First-principles data

r2SCAN+D4 gives trigonal Cd2GeI6 (P-3m1, trigonal) a volume per atom of 36.6 Å³/atom.
HSE06 gives beta-yttrium disilicate (C2/m, monoclinic) a volume per atom of 13.0 Å³/atom. Experiment gives it a volume of 12.92 Å³/atom (280 K, diffraction).
r²SCAN predicts that monoclinic Sr2Si3O8 (P21/c, monoclinic) has a volume per atom of 14.1 Å³/atom.
r²SCAN predicts that Nb8PdSi2Sb4 (I-42m) has a volume per atom of 18.3 Å³/atom.
r²SCAN predicts that monoclinic Ni2GeSi (P21/c, monoclinic) has a volume per atom of 12.6 Å³/atom.
r²SCAN predicts that Mo3ZnSi5 (I4mm) has a volume per atom of 13.7 Å³/atom.
r²SCAN predicts that Rb4Li4Cu2Ga2Se5S3 (C2) has a volume per atom of 23.5 Å³/atom.
r²SCAN gives Sc2ZrGa (Pnma) a volume per atom of 22.4 Å³/atom.
r2SCAN+rVV10 gives rhombohedral (XeF2)(TeF6) (R-3, rhombohedral) a volume per atom of 18.6 Å³/atom.
r²SCAN gives trigonal Sc3CdB4Sb2 (P-3m1, trigonal) a volume per atom of 16.4 Å³/atom.
r2SCAN+rVV10 predicts that monoclinic GeWO4 (C2/m, monoclinic) has a volume per atom of 10.1 Å³/atom.
r2SCAN+rVV10 predicts that orthorhombic Cs2Cd3S4 (Pnma, orthorhombic) has a volume per atom of 28.9 Å³/atom.
r2SCAN+rVV10 predicts that cubic TiNi12In2Ga13 (F-43m, cubic) has a volume per atom of 13.5 Å³/atom.
r²SCAN gives VCr2C2 (Cmcm) a volume per atom of 9.6 Å³/atom. Experiment gives VCr2C2 (Cmcm) a volume of 9.27 Å³/atom (diffraction).
r²SCAN gives monoclinic La2TaVO6 (P21/c, monoclinic) a volume per atom of 12.9 Å³/atom.
HSE06 gives monoclinic Ni13Fe2O16 (C2/m, monoclinic) a volume per atom of 9.3 Å³/atom.
PBEsol predicts that BiAsO4 (P21/m) has a volume per atom of 14.7 Å³/atom. Experiment gives BiAsO4 (P21/c) a volume of 13.35 Å³/atom (diffraction).
HSE06 predicts that trigonal BiGeSbO6 (P312, trigonal) has a volume per atom of 12.7 Å³/atom.
r²SCAN gives orthorhombic HgSc2HfS6 (Imma, orthorhombic) a volume per atom of 23.0 Å³/atom.
r²SCAN gives rhombohedral CsCu4P2 (R-3m, rhombohedral) a volume per atom of 18.0 Å³/atom.
r²SCAN gives orthorhombic Ni16CuGa7Al8 (Cmm2, orthorhombic) a volume per atom of 11.8 Å³/atom.
r2SCAN+rVV10 predicts that Rb2Ba5Hf2O8 (I4mm) has a volume per atom of 25.3 Å³/atom.
r2SCAN+rVV10 gives VGaAl2 (I4/mmm) a volume per atom of 14.4 Å³/atom.
r²SCAN gives ZrTaN (P4/mmm) a volume per atom of 14.2 Å³/atom.